Simulation summary

FePt3Ga (space group No. 15) by DFT (r2SCAN) → formation energy -0.45 eV/atom
KRu(PO4)2 (space group No. 2) by DFT (r2SCAN) → electron effective mass 5.00 m_e
KAg5S3 (space group No. 190) by r2SCAN shifted to the HSE06 gap → refractive index at 589 nm (across c) 2.94, refractive index at 589 nm (along c) 3.02
Zr3VRu4 (space group No. 123) by DFT (r2SCAN) → mean Bader basin volume (Zr) 12.8 Å³, mean Bader basin volume (V) 10.4 Å³, mean Bader basin volume (Ru) 20.6 Å³
RhPtZn4Ge2 (space group P-6m2) by DFT (r2SCAN) → plasma frequency 4.85 eV, rms Fermi velocity 8.64 ×10⁵ m/s, resistivity times mean free path 20.4 ×10⁻¹⁶ Ω m², lowest plasma frequency 1.89 eV, highest plasma frequency 5.78 eV, resistivity times mean free path along best axis 14.8 ×10⁻¹⁶ Ω m²
AgAuSn (space group No. 166) by DFT (r2SCAN) → calculated band gap with spin-orbit coupling 0.00 eV
SrLaSn6 (space group No. 166) by DFT (r2SCAN) → electrons per atom (filled shells, La 5d) 2.3, band centre from the Fermi level (filled shells, La 5d) -2.73 eV, electrons per atom (filled shells, La 4f) 0.2, band centre from the Fermi level (filled shells, La 4f) -1.21 eV, electrons per atom (filled shells, Sn 5s) 1.6, band centre from the Fermi level (filled shells, Sn 5s) -6.93 eV
BaW2O6(TeO3) (space group Pnma) by DFT (r2SCAN) → calculated least direct gap 3.38 eV, calculated band gap with spin-orbit coupling 3.24 eV
Tc3P (space group No. 121) by DFT (r2SCAN) → nearest neighbours (Tc–P) 2.33 Å
C4H16Br3CeO4 (space group No. 2) by r2SCAN+rVV10 → gap slope with pressure -10.1 meV/GPa, calculated gap slope with log volume 0.13 eV, calculated least direct gap slope with log volume 0.09 eV, hydrostatic bulk modulus 12.9 GPa
ReCO4N3H6 (space group No. 2) by r2SCAN+rVV10 → bulk modulus 21 GPa
Sc3P2S (space group P-3m1) by DFT (r2SCAN) → formation energy -1.89 eV/atom
V2Ru5Si (space group Pbam) by DFT (r2SCAN) → shear modulus 147 GPa, Young's modulus 378 GPa, Poisson ratio 0.28, density 10 g/cm³, hydrostatic bulk modulus 289 GPa, universal anisotropy index 0.18
Sc2IrSn (space group P4/mmm) by DFT (r2SCAN) → reflectance (450 nm) 52 %, reflectance (550 nm) 51 %, reflectance (633 nm) 50 %, reflectance (650 nm) 51 %
calcium magnesium silicide (space group No. 129) by hybrid DFT (HSE06) → calculated least direct gap 0.47 eV, calculated band gap with spin-orbit coupling 0.45 eV, calculated least direct gap with spin-orbit coupling 0.45 eV [experimental value: CaMgSi (Pnma): band gap 0.26 eV (photoemission)]
MgIrGa (space group I4mm) by DFT (r2SCAN) → formation energy -0.45 eV/atom
Gd2CoGa8 (space group P4/mmm) by DFT (r2SCAN) → field gradient Vzz (Gd) -0.33 ×10²¹ V/m², field gradient's asymmetry (Gd) 0.98, quadrupole coupling size (Gd) 10.3 MHz, highest NQR line (Gd) 5.89 MHz, field gradient Vzz (Co) -0.99 ×10²¹ V/m², field gradient's asymmetry (Co) 0.30
Y3Pt2Zn9 (space group Immm) by DFT (r2SCAN) → plasma frequency 3.65 eV, rms Fermi velocity 4.62 ×10⁵ m/s, resistivity times mean free path 18.7 ×10⁻¹⁶ Ω m², lowest plasma frequency 2.69 eV, highest plasma frequency 4.74 eV, resistivity times mean free path along best axis 11.7 ×10⁻¹⁶ Ω m²
Rb3Pb2PuS6 (space group No. 12) by r2SCAN+rVV10 → mean Bader charge (Rb) 0.80 e, mean Bader charge (Pb) 1.07 e, mean Bader charge (Pu) 1.96 e, mean Bader charge (S) -1.08 e
KTlHgF6 (space group No. 149) by r2SCAN shifted to the HSE06 gap → onset of direct absorption at 1 per μm 4.76 eV, calculated onset above band gap 0.60 eV, onset of direct absorption at 10 per μm 6.00 eV, direct absorption at 589 nm 0.00 per μm, efficiency of an ideal solar cell 0.5 μm thick by direct absorption 0.0 %
Rb3USe4 (space group No. 13) by r2SCAN+rVV10 → magnetic moment 0.00 μB/atom
Fe4Ni4Rh5 (space group No. 87) by DFT (r2SCAN) → plasma frequency 3.61 eV, rms Fermi velocity 3.26 ×10⁵ m/s, resistivity times mean free path 15.1 ×10⁻¹⁶ Ω m², lowest plasma frequency 3.34 eV, highest plasma frequency 4.09 eV, resistivity times mean free path along best axis 11.0 ×10⁻¹⁶ Ω m²
YVO4 (space group Cmcm) by DFT (r2SCAN) → formation energy -3.20 eV/atom
ScRuRhGa (space group No. 216) by DFT (r2SCAN) → formation energy -0.76 eV/atom
CsCe2S4 (space group No. 62) by r2SCAN+rVV10 → calculated band gap 0.00 eV
RaAl2Se4 (space group I422) by hybrid DFT (HSE06) → calculated least direct gap 4.08 eV, calculated band gap with spin-orbit coupling 3.92 eV, calculated least direct gap with spin-orbit coupling 3.92 eV
V2IrC (space group P63/mmc) by DFT (r2SCAN) → elastic constant (C11) 507 GPa, elastic constant (C12) 176 GPa, elastic constant (C13) 175 GPa, elastic constant (C33) 576 GPa, elastic constant (C44) 142 GPa
Cs2Li2BaI6 (space group C2/m) by r2SCAN+rVV10 → mean Bader charge (Cs) 0.85 e, mean Bader charge (Li) 0.89 e, mean Bader charge (Ba) 1.51 e, mean Bader charge (I) -0.83 e
PtAu2Zn7 (space group P3m1) by DFT (r2SCAN) → nearest neighbours (Pt–Zn) 2.49 Å, nearest neighbours (Au–Zn) 2.54 Å, nearest neighbours (Zn–Zn) 2.59 Å
Rh3As2 (space group No. 11) by DFT (r2SCAN) → formation energy -0.44 eV/atom
Sr2Ru2GeN (space group No. 71) by DFT (r2SCAN) → colour CIELAB (L*) 75, colour CIELAB (a*) 2, colour CIELAB (b*) 5, colour CIELAB (C*) 5
ScPtZn2 (space group No. 59) by DFT (r2SCAN) (remark: metallic, and in good metals electrons carry most of the heat) → bulk over shear modulus 2.56, longitudinal sound speed 4.32 km/s, transverse sound speed 2.19 km/s, mean sound speed 2.46 km/s, Debye temperature 293 K, minimum lattice thermal conductivity 0.78 W/(m K)